Calculated properties

When Ga2SnBi2 (space group I4/mmm) is calculated with PBEsol, the volume per atom is 26 Å^3/atom.

When ordered BaZn₂Si₁.₅Ge₀.₅ (space group Amm2, No. 38) is calculated with HSE06, the volume per atom is 21 Å^3/atom.

When LaRh2Si2N (space group I4/mmm) is calculated with PBEsol, the volume per atom is 16 Å^3/atom.

When CrGeO₂ (space group R3̄m, No. 166) is calculated with PBEsol, the volume per atom is 12 Å^3/atom.

We ran SevenNet-0 (machine-learned potential) on ordered CaPb₂Te₁.₅Se₁.₅ (space group Pmmn, No. 59) (superlattice period 2 + 2) and found that its volume per atom is 32 Å^3/atom.

When MoWBC2 (space group Imm2) (1 + 1 superlattice) is calculated with PET-MAD-S 1.6 (machine-learned potential), the volume per atom is 9 Å^3/atom.

When W4RuRhAg2 (space group Pmma) (2 + 2 superlattice) is calculated with PBEsol, the volume per atom is 15 Å^3/atom.

When NiPdB (space group P4/mbm, No. 127) (superlattice period 1 + 1) is calculated with HSE06, the volume per atom is 10 Å^3/atom.

We ran PBEsol on VNiSi (space group P6₃/mmc, No. 194) and found that its volume per atom is 12 Å^3/atom.

When C49 ZrSi₂ is calculated with r2SCAN, the volume per atom is 17 Å^3/atom. Experimentally, it has a volume of 16.71 Å³/atom (diffraction).

We ran PET-OMat-S (machine-learned potential) on Ta₃Ni₂ (space group I4/mmm, No. 139) and found that its volume per atom is 15 Å^3/atom.

We ran optB88-vdW on Fe2MnPt (space group P-6m2) and found that its volume per atom is 14 Å^3/atom.

When Nb₃TaTiMo₂ (space group R3̄m, No. 166) (superlattice period 2 + 2) is calculated with r2SCAN+D3(BJ), the volume per atom is 17 Å^3/atom.

When W₆SnPb (space group Pm3̄, No. 200) (superlattice period 1 + 1) is calculated with AM05, the volume per atom is 17 Å^3/atom.

When AlAg (space group P6̄m2, No. 187) (superlattice period 1 + 1) is calculated with LDA, the volume per atom is 16 Å^3/atom. As measured, AlAg (R-3m) has a volume of 17.18 Å³/atom (diffraction).

We ran r2SCAN+D3(BJ) on B1 ZnS and found that its volume per atom is 16 Å^3/atom. As measured, ZnS (16-layer polytype, P63mc) has a volume of 19.78 Å³/atom (diffraction).